First-principles data

- ordered Hf0.2Zr0.8S0.6Se1.4 (P3m1, no. 156), uniaxial strain ε = +1% along [11-20]: CHGNet 0.3.0+D3(BJ) (machine-learned potential) (remark: without LO-TO splitting) maximum zone-center phonon frequency (no LO-TO splitting) 289 cm^-1
- GaAsSiS (P3m1, no. 156): HSE06+D3(BJ) calculated band-gap energy 1.37 eV
- B5N4P (I-4), +2.4% uniaxial strain along [001], other dimensions held: HSE06 calculated smallest valence-to-conduction band gap at the same k-point 4.731 eV
- LiNaZnS2 (C2/c, no. 15): HSE06 calculated band-gap energy 3.89 eV; vs observed: LiNaZnS2 (alloy, P-3m1): band gap = 3.41 eV (UV-Vis transmission)
- ordered MgSiP0.5Sb1.5 (C2, no. 5): HSE06 formation energy per atom -0.18 eV per atom
- Al5GaSn (P4/mmm, no. 123): HSE06 lowest zone-center optical phonon frequency (negative if imaginary) -30.37 cm^-1
- WMnO4 (Cmmm, no. 65): AM05 (remark: doubtful: it includes the strain energy of another functional's geometry) formation energy per atom -1.90 eV per atom; vs observed: WMnO4 (monoclinic, P2/c): formation enthalpy = -1305 kJ/mol (298 K)
- K4Na2AsP (P-6m2): r²SCAN (remark: without LO-TO splitting) maximum zone-center phonon frequency (no LO-TO splitting) 173 cm^-1